Simulation summary

According to rigid-ion Morse (force field), SiO2 in Ama2 (remark: doubtful) has a volume per atom of 17.0 Å³/atom. Measurements on SiO2 (P3121) find a volume of 12.58 Å³/atom (diffraction). At the GGA-PBEsol level, rhombohedral ordered Cd0.4Zn0.6O in R-3m shows a volume per atom of 11.0 Å³/atom. At the r²SCAN+D3(BJ) level, trigonal B2C8HgP8 in P-3m1 shows a volume per atom of 23.8 Å³/atom. At the GGA-PBEsol level, orthorhombic H5KMgNa2 in Immm shows a volume per atom of 13.8 Å³/atom. According to HSEsol, rhombohedral BaPt3 in R-3m has a volume per atom of 23.9 Å³/atom. At the r²SCAN level, AlSb (aluminium antimonide) (ε_biax = -2.4% in the (001) plane) shows a volume per atom of 28.8 Å³/atom. Measurements on unstrained AlSb (F-43m) find a volume of 28.86 Å³/atom (diffraction). According to HSE06+D3(BJ), trigonal ordered PtSe1.2Te0.8 in P3m1 (at 2 GPa) has a volume per atom of 20.1 Å³/atom. According to HSE, cubic ordered Ba0.25Sr0.75Mg in Im-3m has a volume per atom of 38.6 Å³/atom. At the r²SCAN level, hexagonal Ge2SiTi3W3 in P-62m shows a volume per atom of 15.4 Å³/atom. According to r²SCAN+rVV10, trigonal MoS8Sn2Te in P3m1 has a volume per atom of 21.8 Å³/atom. At the SCAN level, cubic Sb4Si3 in Fd-3m shows a volume per atom of 25.9 Å³/atom. At the rVV10 level, hexagonal MgPbSSe in P63mc (at 1 GPa) shows a volume per atom of 27.3 Å³/atom. According to PBEsol+D3(BJ), monoclinic La2Na2S3Se in Cm has a volume per atom of 24.2 Å³/atom. According to HSE, cubic AgPd2Sb in Fm-3m has a volume per atom of 17.0 Å³/atom. According to GGA-PBEsol, SnGe in P-3m1 (at 2 GPa) has a volume per atom of 27.6 Å³/atom. According to r²SCAN, tetragonal Sc7Sn4Zr in I-42m has a volume per atom of 23.8 Å³/atom. According to SOGGA, trigonal AlGa2Ni2 in P-3m1 (ε_biax = -0.5% in the (0001) plane) has a volume per atom of 13.2 Å³/atom. According to AM05, Zr3N2 in R-3m has a volume per atom of 14.2 Å³/atom. At the MACE-MPA-0 (machine-learned potential) level, orthorhombic La3OSn in Imm2 shows a volume per atom of 28.3 Å³/atom. At the TM level, orthorhombic GaHf3Rh6Zn2 in Immm (at 10 GPa) shows a volume per atom of 14.4 Å³/atom. At the HISS level, cubic ordered Mg1.25Cd0.75C in P-43m shows a volume per atom of 14.1 Å³/atom. At the optB88-vdW level, hexagonal Al2Pt3Sr in P6/mmm shows a volume per atom of 18.6 Å³/atom. In the lab, Al2Pt3Sr (P6/mmm) shows a volume of 18.02 Å³/atom (293 K, diffraction). According to GGA-PBEsol, Ca2ZnAl6 in C2/m has a volume per atom of 19.7 Å³/atom. At the mBEEF level, tetragonal ordered BaZn0.5Cd0.5 in P4/mmm shows a volume per atom of 37.1 Å³/atom. According to GGA-PBEsol, hexagonal Hf2OS in P63/mmc has a volume per atom of 13.9 Å³/atom. According to PET-OMAD-S (machine-learned potential), Sc2AlN3 in Immm has a volume per atom of 10.3 Å³/atom. According to r²SCAN, tetragonal LuO8ScV2 in I-4m2 has a volume per atom of 12.2 Å³/atom. According to OFR2, ZnGa2SiAs4 in I-42m has a volume per atom of 21.8 Å³/atom. At the r²SCAN level, hexagonal In3Mg3PdRh2 in P-62m shows a volume per atom of 17.7 Å³/atom. According to r²SCAN, triclinic As4CdO14Zn3 in P1 has a volume per atom of 12.3 Å³/atom. According to GGA-PBEsol, rhombohedral InKO2 in R-3m has a volume per atom of 14.4 Å³/atom. According to MS-B86bl, IrAsO4 in I41md has a volume per atom of 10.7 Å³/atom.